[PBEsol, harmonic] 211 MAX phase Nb2AlC, element: Nb: minimum PBEsol ω_opt at Γ (< 0 if imaginary) = 84 cm⁻¹, highest Γ-point phonon frequency without LO-TO splitting (PBEsol) = 654 cm⁻¹, minimum phonon wavenumber over wave vectors that double the unit cell (DFT-PBEsol, negative when imaginary) = 55 cm⁻¹, largest imaginary phonon frequency from PBEsol (shown as negative, 0 if none) = 0 cm⁻¹, maximum lattice vibrational frequency at the PBEsol level = 657 cm⁻¹, average phonon wavenumber in GGA-PBEsol = 324 cm⁻¹
[PBEsol, harmonic] Li3Mg3Cu (space group R3m): minimum PBEsol ω_opt at Γ (< 0 if imaginary) = 88 cm⁻¹, highest Γ-point phonon frequency without LO-TO splitting (PBEsol) = 352 cm⁻¹, minimum phonon wavenumber over wave vectors that double the unit cell (DFT-PBEsol, negative when imaginary) = 48 cm⁻¹, largest imaginary phonon frequency from PBEsol (shown as negative, 0 if none) = 0 cm⁻¹, maximum lattice vibrational frequency at the PBEsol level = 365 cm⁻¹, average phonon wavenumber in GGA-PBEsol = 211 cm⁻¹
[PBEsol, harmonic] MgTiN2 (space group R-3m): minimum PBEsol ω_opt at Γ (< 0 if imaginary) = 49 cm⁻¹, highest Γ-point phonon frequency without LO-TO splitting (PBEsol) = 680 cm⁻¹, minimum phonon wavenumber over wave vectors that double the unit cell (DFT-PBEsol, negative when imaginary) = -100 cm⁻¹, largest imaginary phonon frequency from PBEsol (shown as negative, 0 if none) = -100 cm⁻¹, maximum lattice vibrational frequency at the PBEsol level = 703 cm⁻¹
[PBEsol, harmonic] rock salt RbF (space group Fm-3m): minimum PBEsol ω_opt at Γ (< 0 if imaginary) = 146 cm⁻¹, highest Γ-point phonon frequency without LO-TO splitting (PBEsol) = 146 cm⁻¹, minimum phonon wavenumber over wave vectors that double the unit cell (DFT-PBEsol, negative when imaginary) = 58 cm⁻¹, largest imaginary phonon frequency from PBEsol (shown as negative, 0 if none) = 0 cm⁻¹, maximum lattice vibrational frequency at the PBEsol level = 265 cm⁻¹, average phonon wavenumber in GGA-PBEsol = 126 cm⁻¹; vs experiment: highest zone-centre phonon = 156 cm⁻¹ (far-infrared reflection)
[PBEsol, harmonic] SrHfO3 (space group Imma): minimum PBEsol ω_opt at Γ (< 0 if imaginary) = 74 cm⁻¹, highest Γ-point phonon frequency without LO-TO splitting (PBEsol) = 808 cm⁻¹, minimum phonon wavenumber over wave vectors that double the unit cell (DFT-PBEsol, negative when imaginary) = -66 cm⁻¹, largest imaginary phonon frequency from PBEsol (shown as negative, 0 if none) = -66 cm⁻¹, maximum lattice vibrational frequency at the PBEsol level = 809 cm⁻¹
[PBEsol, harmonic] PbGeTeO6 (space group P312): minimum PBEsol ω_opt at Γ (< 0 if imaginary) = 79 cm⁻¹, highest Γ-point phonon frequency without LO-TO splitting (PBEsol) = 673 cm⁻¹, minimum phonon wavenumber over wave vectors that double the unit cell (DFT-PBEsol, negative when imaginary) = 45 cm⁻¹, largest imaginary phonon frequency from PBEsol (shown as negative, 0 if none) = 0 cm⁻¹, maximum lattice vibrational frequency at the PBEsol level = 693 cm⁻¹, average phonon wavenumber in GGA-PBEsol = 363 cm⁻¹
[PBEsol, harmonic] BaCu2S2 (space group Fmmm): minimum PBEsol ω_opt at Γ (< 0 if imaginary) = 8 cm⁻¹, highest Γ-point phonon frequency without LO-TO splitting (PBEsol) = 390 cm⁻¹, minimum phonon wavenumber over wave vectors that double the unit cell (DFT-PBEsol, negative when imaginary) = -11 cm⁻¹, largest imaginary phonon frequency from PBEsol (shown as negative, 0 if none) = -11 cm⁻¹, maximum lattice vibrational frequency at the PBEsol level = 415 cm⁻¹
[PBEsol, harmonic] RbCrHfF7 (space group C2/m), element: Cr: minimum PBEsol ω_opt at Γ (< 0 if imaginary) = 13 cm⁻¹, highest Γ-point phonon frequency without LO-TO splitting (PBEsol) = 592 cm⁻¹, minimum phonon wavenumber over wave vectors that double the unit cell (DFT-PBEsol, negative when imaginary) = -10 cm⁻¹, maximum lattice vibrational frequency at the PBEsol level = 607 cm⁻¹
[PBEsol, harmonic] K2Pb2Se3 (space group I213): minimum PBEsol ω_opt at Γ (< 0 if imaginary) = -15 cm⁻¹, highest Γ-point phonon frequency without LO-TO splitting (PBEsol) = 148 cm⁻¹, minimum phonon wavenumber over wave vectors that double the unit cell (DFT-PBEsol, negative when imaginary) = -36 cm⁻¹, largest imaginary phonon frequency from PBEsol (shown as negative, 0 if none) = -36 cm⁻¹, maximum lattice vibrational frequency at the PBEsol level = 161 cm⁻¹
[PBEsol, harmonic] HfZr4Sb4 (space group Cmcm): minimum PBEsol ω_opt at Γ (< 0 if imaginary) = 57 cm⁻¹, highest Γ-point phonon frequency without LO-TO splitting (PBEsol) = 258 cm⁻¹, minimum phonon wavenumber over wave vectors that double the unit cell (DFT-PBEsol, negative when imaginary) = 44 cm⁻¹, largest imaginary phonon frequency from PBEsol (shown as negative, 0 if none) = 0 cm⁻¹, maximum lattice vibrational frequency at the PBEsol level = 258 cm⁻¹, average phonon wavenumber in GGA-PBEsol = 139 cm⁻¹
[PBEsol, harmonic] Li3NbO4 (space group P63mc): minimum PBEsol ω_opt at Γ (< 0 if imaginary) = 103 cm⁻¹, highest Γ-point phonon frequency without LO-TO splitting (PBEsol) = 814 cm⁻¹, minimum phonon wavenumber over wave vectors that double the unit cell (DFT-PBEsol, negative when imaginary) = 70 cm⁻¹, largest imaginary phonon frequency from PBEsol (shown as negative, 0 if none) = 0 cm⁻¹, maximum lattice vibrational frequency at the PBEsol level = 846 cm⁻¹, average phonon wavenumber in GGA-PBEsol = 397 cm⁻¹
[PBEsol, harmonic] K2LaNbO5 (space group P4/nmm): minimum PBEsol ω_opt at Γ (< 0 if imaginary) = 35 cm⁻¹, highest Γ-point phonon frequency without LO-TO splitting (PBEsol) = 763 cm⁻¹, minimum phonon wavenumber over wave vectors that double the unit cell (DFT-PBEsol, negative when imaginary) = -59 cm⁻¹, largest imaginary phonon frequency from PBEsol (shown as negative, 0 if none) = -59 cm⁻¹, maximum lattice vibrational frequency at the PBEsol level = 792 cm⁻¹
[PBEsol, harmonic] CaTiGeO5 (space group C2/c): minimum PBEsol ω_opt at Γ (< 0 if imaginary) = -86 cm⁻¹, highest Γ-point phonon frequency without LO-TO splitting (PBEsol) = 860 cm⁻¹, minimum phonon wavenumber over wave vectors that double the unit cell (DFT-PBEsol, negative when imaginary) = -83 cm⁻¹, largest imaginary phonon frequency from PBEsol (shown as negative, 0 if none) = -86 cm⁻¹, maximum lattice vibrational frequency at the PBEsol level = 866 cm⁻¹
[PBEsol, harmonic] HfIrAl (space group P-62m): minimum PBEsol ω_opt at Γ (< 0 if imaginary) = 101 cm⁻¹, highest Γ-point phonon frequency without LO-TO splitting (PBEsol) = 347 cm⁻¹, minimum phonon wavenumber over wave vectors that double the unit cell (DFT-PBEsol, negative when imaginary) = -124 cm⁻¹, largest imaginary phonon frequency from PBEsol (shown as negative, 0 if none) = -124 cm⁻¹, maximum lattice vibrational frequency at the PBEsol level = 347 cm⁻¹
[PBEsol, harmonic] Cu2MgS2 (space group P-3m1): minimum PBEsol ω_opt at Γ (< 0 if imaginary) = 117 cm⁻¹, highest Γ-point phonon frequency without LO-TO splitting (PBEsol) = 314 cm⁻¹, minimum phonon wavenumber over wave vectors that double the unit cell (DFT-PBEsol, negative when imaginary) = 49 cm⁻¹, largest imaginary phonon frequency from PBEsol (shown as negative, 0 if none) = 0 cm⁻¹, maximum lattice vibrational frequency at the PBEsol level = 361 cm⁻¹, average phonon wavenumber in GGA-PBEsol = 179 cm⁻¹
[PBEsol, harmonic] Cu2AuAl (space group P4/nmm): minimum PBEsol ω_opt at Γ (< 0 if imaginary) = -46 cm⁻¹, highest Γ-point phonon frequency without LO-TO splitting (PBEsol) = 298 cm⁻¹, minimum phonon wavenumber over wave vectors that double the unit cell (DFT-PBEsol, negative when imaginary) = -27 cm⁻¹, largest imaginary phonon frequency from PBEsol (shown as negative, 0 if none) = -46 cm⁻¹, maximum lattice vibrational frequency at the PBEsol level = 298 cm⁻¹
[PBEsol, harmonic] RbNa2Zn3As3 (space group P63/mcm), element: Na: minimum PBEsol ω_opt at Γ (< 0 if imaginary) = 25 cm⁻¹, highest Γ-point phonon frequency without LO-TO splitting (PBEsol) = 269 cm⁻¹, minimum phonon wavenumber over wave vectors that double the unit cell (DFT-PBEsol, negative when imaginary) = 21 cm⁻¹, largest imaginary phonon frequency from PBEsol (shown as negative, 0 if none) = 0 cm⁻¹, maximum lattice vibrational frequency at the PBEsol level = 269 cm⁻¹, average phonon wavenumber in GGA-PBEsol = 128 cm⁻¹
[PBEsol, harmonic] KNaF2 (space group Fd-3m): minimum PBEsol ω_opt at Γ (< 0 if imaginary) = 96 cm⁻¹, highest Γ-point phonon frequency without LO-TO splitting (PBEsol) = 283 cm⁻¹, minimum phonon wavenumber over wave vectors that double the unit cell (DFT-PBEsol, negative when imaginary) = 75 cm⁻¹, largest imaginary phonon frequency from PBEsol (shown as negative, 0 if none) = 0 cm⁻¹, maximum lattice vibrational frequency at the PBEsol level = 350 cm⁻¹, average phonon wavenumber in GGA-PBEsol = 182 cm⁻¹
[PBEsol, harmonic] Pt3Au2Ga6Al4 (space group R-3m): minimum PBEsol ω_opt at Γ (< 0 if imaginary) = 23 cm⁻¹, highest Γ-point phonon frequency without LO-TO splitting (PBEsol) = 292 cm⁻¹, minimum phonon wavenumber over wave vectors that double the unit cell (DFT-PBEsol, negative when imaginary) = 14 cm⁻¹, largest imaginary phonon frequency from PBEsol (shown as negative, 0 if none) = 0 cm⁻¹, maximum lattice vibrational frequency at the PBEsol level = 313 cm⁻¹, average phonon wavenumber in GGA-PBEsol = 160 cm⁻¹
[PBEsol, harmonic] K2Pd3Se4 (space group Fmmm): minimum PBEsol ω_opt at Γ (< 0 if imaginary) = 68 cm⁻¹, highest Γ-point phonon frequency without LO-TO splitting (PBEsol) = 257 cm⁻¹, minimum phonon wavenumber over wave vectors that double the unit cell (DFT-PBEsol, negative when imaginary) = 17 cm⁻¹, largest imaginary phonon frequency from PBEsol (shown as negative, 0 if none) = 0 cm⁻¹, maximum lattice vibrational frequency at the PBEsol level = 259 cm⁻¹, average phonon wavenumber in GGA-PBEsol = 131 cm⁻¹
[PBEsol, harmonic] K2SrWO5 (space group P4/nmm): minimum PBEsol ω_opt at Γ (< 0 if imaginary) = -25 cm⁻¹, highest Γ-point phonon frequency without LO-TO splitting (PBEsol) = 867 cm⁻¹, minimum phonon wavenumber over wave vectors that double the unit cell (DFT-PBEsol, negative when imaginary) = -72 cm⁻¹, largest imaginary phonon frequency from PBEsol (shown as negative, 0 if none) = -72 cm⁻¹, maximum lattice vibrational frequency at the PBEsol level = 889 cm⁻¹
[PBEsol, harmonic] Li2SrAs2 (space group I4/mmm): minimum PBEsol ω_opt at Γ (< 0 if imaginary) = 72 cm⁻¹, highest Γ-point phonon frequency without LO-TO splitting (PBEsol) = 391 cm⁻¹, minimum phonon wavenumber over wave vectors that double the unit cell (DFT-PBEsol, negative when imaginary) = 47 cm⁻¹, largest imaginary phonon frequency from PBEsol (shown as negative, 0 if none) = 0 cm⁻¹, maximum lattice vibrational frequency at the PBEsol level = 402 cm⁻¹, average phonon wavenumber in GGA-PBEsol = 211 cm⁻¹
[PBEsol, harmonic] RbCu4Br5 (space group F-43m), element: Rb: minimum PBEsol ω_opt at Γ (< 0 if imaginary) = -25 cm⁻¹, highest Γ-point phonon frequency without LO-TO splitting (PBEsol) = 215 cm⁻¹, minimum phonon wavenumber over wave vectors that double the unit cell (DFT-PBEsol, negative when imaginary) = -26 cm⁻¹, largest imaginary phonon frequency from PBEsol (shown as negative, 0 if none) = -26 cm⁻¹, maximum lattice vibrational frequency at the PBEsol level = 215 cm⁻¹
[PBEsol, harmonic] RaTiS3 (space group Cmc21): minimum PBEsol ω_opt at Γ (< 0 if imaginary) = 2 cm⁻¹, highest Γ-point phonon frequency without LO-TO splitting (PBEsol) = 437 cm⁻¹, minimum phonon wavenumber over wave vectors that double the unit cell (DFT-PBEsol, negative when imaginary) = 24 cm⁻¹, largest imaginary phonon frequency from PBEsol (shown as negative, 0 if none) = 0 cm⁻¹, maximum lattice vibrational frequency at the PBEsol level = 437 cm⁻¹, average phonon wavenumber in GGA-PBEsol = 185 cm⁻¹
[PBEsol, harmonic] BaTiGe3O9 (space group P-6c2), element: Ge: minimum PBEsol ω_opt at Γ (< 0 if imaginary) = 53 cm⁻¹, highest Γ-point phonon frequency without LO-TO splitting (PBEsol) = 902 cm⁻¹, minimum phonon wavenumber over wave vectors that double the unit cell (DFT-PBEsol, negative when imaginary) = -33 cm⁻¹, largest imaginary phonon frequency from PBEsol (shown as negative, 0 if none) = -33 cm⁻¹, maximum lattice vibrational frequency at the PBEsol level = 902 cm⁻¹
[PBEsol, harmonic] KCaPd2H6 (space group Fm-3m), element: H: minimum PBEsol ω_opt at Γ (< 0 if imaginary) = 156 cm⁻¹, highest Γ-point phonon frequency without LO-TO splitting (PBEsol) = 1163 cm⁻¹, minimum phonon wavenumber over wave vectors that double the unit cell (DFT-PBEsol, negative when imaginary) = 102 cm⁻¹, largest imaginary phonon frequency from PBEsol (shown as negative, 0 if none) = 0 cm⁻¹, maximum lattice vibrational frequency at the PBEsol level = 1216 cm⁻¹, average phonon wavenumber in GGA-PBEsol = 590 cm⁻¹
[PBEsol, harmonic] Ba2ThTiO6 (space group Fm-3m): minimum PBEsol ω_opt at Γ (< 0 if imaginary) = -112 cm⁻¹, highest Γ-point phonon frequency without LO-TO splitting (PBEsol) = 774 cm⁻¹, minimum phonon wavenumber over wave vectors that double the unit cell (DFT-PBEsol, negative when imaginary) = -76 cm⁻¹, largest imaginary phonon frequency from PBEsol (shown as negative, 0 if none) = -112 cm⁻¹, maximum lattice vibrational frequency at the PBEsol level = 774 cm⁻¹, octahedral rotation mode frequency in PBEsol (negative values denote imaginary frequencies) = -112 cm⁻¹
[PBEsol, harmonic] Ti7Ni16Si6 (space group Fm-3m), element: Ni: minimum PBEsol ω_opt at Γ (< 0 if imaginary) = 127 cm⁻¹, highest Γ-point phonon frequency without LO-TO splitting (PBEsol) = 463 cm⁻¹, minimum phonon wavenumber over wave vectors that double the unit cell (DFT-PBEsol, negative when imaginary) = 91 cm⁻¹, largest imaginary phonon frequency from PBEsol (shown as negative, 0 if none) = 0 cm⁻¹, maximum lattice vibrational frequency at the PBEsol level = 463 cm⁻¹, average phonon wavenumber in GGA-PBEsol = 237 cm⁻¹
[PBEsol, harmonic] CoNi2Be5 (space group P4/mmm): minimum PBEsol ω_opt at Γ (< 0 if imaginary) = 154 cm⁻¹, highest Γ-point phonon frequency without LO-TO splitting (PBEsol) = 594 cm⁻¹, minimum phonon wavenumber over wave vectors that double the unit cell (DFT-PBEsol, negative when imaginary) = 88 cm⁻¹, largest imaginary phonon frequency from PBEsol (shown as negative, 0 if none) = 0 cm⁻¹, maximum lattice vibrational frequency at the PBEsol level = 602 cm⁻¹, average phonon wavenumber in GGA-PBEsol = 385 cm⁻¹
[PBEsol, harmonic] Li2SrS2 (space group P-3m1): minimum PBEsol ω_opt at Γ (< 0 if imaginary) = 157 cm⁻¹, highest Γ-point phonon frequency without LO-TO splitting (PBEsol) = 390 cm⁻¹, minimum phonon wavenumber over wave vectors that double the unit cell (DFT-PBEsol, negative when imaginary) = 64 cm⁻¹, largest imaginary phonon frequency from PBEsol (shown as negative, 0 if none) = 0 cm⁻¹, maximum lattice vibrational frequency at the PBEsol level = 459 cm⁻¹, average phonon wavenumber in GGA-PBEsol = 235 cm⁻¹
[PBEsol, harmonic] Li2SiTeO6 (space group C2): minimum PBEsol ω_opt at Γ (< 0 if imaginary) = 39 cm⁻¹, highest Γ-point phonon frequency without LO-TO splitting (PBEsol) = 791 cm⁻¹, minimum phonon wavenumber over wave vectors that double the unit cell (DFT-PBEsol, negative when imaginary) = 21 cm⁻¹, largest imaginary phonon frequency from PBEsol (shown as negative, 0 if none) = 0 cm⁻¹, maximum lattice vibrational frequency at the PBEsol level = 803 cm⁻¹, average phonon wavenumber in GGA-PBEsol = 448 cm⁻¹
[PBEsol, harmonic] K2Ti(BO3)2 (space group R-3m): minimum PBEsol ω_opt at Γ (< 0 if imaginary) = 75 cm⁻¹, highest Γ-point phonon frequency without LO-TO splitting (PBEsol) = 1175 cm⁻¹, minimum phonon wavenumber over wave vectors that double the unit cell (DFT-PBEsol, negative when imaginary) = 61 cm⁻¹, largest imaginary phonon frequency from PBEsol (shown as negative, 0 if none) = 0 cm⁻¹, maximum lattice vibrational frequency at the PBEsol level = 1371 cm⁻¹, average phonon wavenumber in GGA-PBEsol = 465 cm⁻¹